First-principles data

formula, space group, system, method, result, experiment
ordered In₀.₇₅Al₀.₂₅As₀.₅Sb₀.₅, No. 25, uniaxially strained by +3% along [010], evGW@r2SCAN, computed smallest direct gap 0.396 eV, -
ordered Ga₀.₆In₀.₄P₀.₈Sb₀.₂, No. 8, -, HSE06 hybrid DFT, computed smallest direct gap 1.380 eV; hole mass (harmonic mean over directions) 0.182 m_e, -
delafossite CuCoO₂, No. 166, -, DFT (PBEsol), computed smallest direct gap 0.612 eV, -
titania (TiO₂), No. 72, -, HSE06 hybrid DFT, computed smallest direct gap 5.122 eV, "TiO2 (anatase, I41/amd): smallest direct gap 3.5 eV"
calcium scandate (CaSc₂O₄), No. 227, -, r2SCAN+D3(BJ), computed smallest direct gap 4.565 eV, -
BaBi₂O₄, No. 12, under 4.5 GPa pressure, rVV10, computed smallest direct gap 2.204 eV, -
InAlBP₃, No. 8, -, evGW0@r2SCAN, computed smallest direct gap 1.678 eV, -
CuAgAl₂C₂O₂Cl₈, No. 1, -, DD-RSH-CAM, computed smallest direct gap 8.379 eV, -
antimony tribromide (SbBr₃), No. 2, -, GW (G0W0 from HSE06), computed smallest direct gap 3.456 eV, -
Rb₂SrOsO₆, No. 225, -, DD-RSH-CAM, computed smallest direct gap 2.886 eV, -
ordered AlP₀.₄As₀.₂Sb₀.₄, No. 160, -, GW (G0W0 from HSE06), computed smallest direct gap 1.433 eV, -
LiBa₄AuC₂O₁₀, No. 121, -, r2SCAN0, computed smallest direct gap 5.164 eV, -
LaAuSe₂, No. 12, -, M05-2X, computed smallest direct gap 4.474 eV, -
ordered CdS₀.₇₅Se₀.₂₅, No. 38, -, HSE06 hybrid DFT, computed smallest direct gap 1.815 eV, -
lithium orthoniobate (Li₃NbO₄), No. 139, under 6 GPa pressure, evGW0@PBEsol, computed smallest direct gap 3.225 eV, -
ordered NaSbS₀.₅TeSe₀.₅, No. 1, -, optB86b-vdW, computed smallest direct gap 0.565 eV, -
SrAl₄S₇, No. 15, uniaxially strained by +1% along [010], HSE06 hybrid DFT, computed smallest direct gap 3.832 eV, -
PtSeO₄, No. 82, -, optB86b-vdW, computed smallest direct gap 1.364 eV, -
Cs₂Na₂TiTe₄, No. 21, -, DFT (PBEsol), computed smallest direct gap 1.230 eV, -
Zn₇S₆Se, No. 160, -, PBEsol+D3(BJ), computed smallest direct gap 1.728 eV, -
TiSiC₂, No. 156, uniaxially strained by -1% along [0001], DFT (PBEsol), computed smallest direct gap 1.035 eV, -
beryllia (BeO), No. 136, -, HSE06 hybrid DFT, computed smallest direct gap 9.180 eV, "BeO (wurtzite, P63mc): band gap 10.6 eV"
Ga₃BP₄, No. 160, "under uniaxial strain of +2% in the [0001] direction, other dimensions fixed", rVV10, computed smallest direct gap 0.645 eV, -
ordered CdS₀.₅Se₀.₅, No. 160, -, DFT (PBEsol), computed smallest direct gap 0.603 eV, -